First-principles data

r2SCAN meta-GGA gives Li5Ca2Pu3N7 (R3m, No. 160) a V/N of 12.5 Å³/atom.
r2SCAN meta-GGA gives Hf2Co2SbAs (P-4m2, No. 115) a V/N of 17.2 Å³/atom.
r²SCAN+D4 predicts that Lu3TeS2Br3 (P21/m, No. 11) has a weight loss as bromine in the first decomposition step of 8.4 %.
HSEsol gives KLiCd3S4 (R3m) a calculated minimum direct energy gap of 2.44 eV, a density of 4.01 g/cm³ and an energy relative to the most stable decomposition products of 10 meV/atom.
DFT (PBE) gives SrAsCl (Pnma, No. 62) a V/N of 27.3 Å³/atom.
r²SCAN+U predicts that manganese(III) oxyhydroxide (Pmn21, No. 31) has a maximum local moment m_max of 3.32 μ_B, a saturation magnetisation μ_0M_s of 0.00 T and a lowest energy among non-FM spin configurations, referenced to FM of -32.5 meV per magnetic atom.
r2SCAN meta-GGA gives Cs2LuAlO4 (P21, No. 4) a V/N of 19.9 Å³/atom.
G0W0 with the Bethe-Salpeter equation (from r²SCAN) gives Ba2MgB6O12 (R-3, No. 148) (remark: estimated for the indirect exciton, with the direct one at 7.54 eV) a calculated optical energy gap from BSE on top of G0W0 of 7.18 eV. Measurements on it find an optical gap of 6.97 eV (single crystal, UV transmission cut-off).
r²SCAN+rVV10 predicts that HgFe2Se4 (Pc, No. 7) has a maximum local moment m_max of 3.43 μ_B, a saturation magnetisation μ_0M_s of 0.00 T and a lowest energy among non-FM spin configurations, referenced to FM of -484 meV per magnetic atom.
DFT (PBE) predicts that ScGa2 (P6/mmm) has an enthalpy of formation of -0.55 eV atom⁻¹.
r²SCAN+U gives Ba2CoSbO6 (P-6m2) a density of 6.67 g/cm³ and an energy relative to the most stable decomposition products of 42 meV/atom.
r2SCAN meta-GGA predicts that Mn3Fe8AlS16 (Pm, No. 6) has a net spin moment of 0.76 μ_B/atom.
r2SCAN meta-GGA predicts that manganese thiochromite (C2/m, No. 12) has a V/N of 17.8 Å³/atom. Experiment gives MnCr2S4 (Fd-3m) a volume of 18.45 Å³/atom (diffraction).
r2SCAN meta-GGA gives CuCrSnSe4 (Imma, No. 74) a V/N of 22.1 Å³/atom.
HSE06 hybrid DFT gives mercuric selenide (I41/acd, No. 142) a calculated band gap of 1.59 eV. In the lab, HgSe (F-43m) shows a band gap of 0.0 eV (zero-gap material).
DD-r²SCANH gives Al2Si3O8F2 (P1, No. 1) an E_g^dir − E_g (DD-r2SCANH) of 0.00 eV.
r2SCAN meta-GGA predicts that TaReIr (P63/mmc, No. 194) has an enthalpy of formation of -0.27 eV atom⁻¹.
a learned potential, on a structure that the potential relaxed and DFT didn't predicts that NdO4H5 (P212121) has a MLIP-relaxed volume (no DFT relaxation) of 8.57 Å³/atom, a MLIP formation energy (MLIP-relaxed structure, no DFT relaxation) of -1.812 eV atom⁻¹ and an energy relative to competing phases from a machine-learning potential, on a geometry optimized with the potential but not with DFT of 15 meV/atom.
r2SCAN meta-GGA predicts that Hf2V2C3 (C2/m) has a density of 9.72 g/cm³, an energy relative to the most stable decomposition products of 21 meV/atom, an E_coh per atom of 7.26 eV atom⁻¹ and a DOS at the Fermi level of 0.369 per eV per atom.
r²SCAN+rVV10 gives RbLaHf2O6 (P4/mmm, No. 123) an energy relative to the most stable decomposition products of 11 meV/atom.
r2SCAN meta-GGA predicts that Zr2AlGe2 (Pmmn, No. 59) has a calculated band gap of 0.00 eV.
r2SCAN meta-GGA gives W2Ru5B3 (Cmc21) a density of 12.82 g/cm³, an energy relative to the most stable decomposition products of 49 meV/atom, an E_coh per atom of 6.80 eV atom⁻¹ and a DOS at the Fermi level of 0.65 per eV per atom.
r²SCAN+rVV10 gives NaGaS2 (I222, No. 23) a density of 2.47 g/cm³ and an E_coh per atom of 3.60 eV atom⁻¹.
r2SCAN meta-GGA gives CoNi2Be7 (P4/mmm, No. 123) a V/N of 8.4 Å³/atom.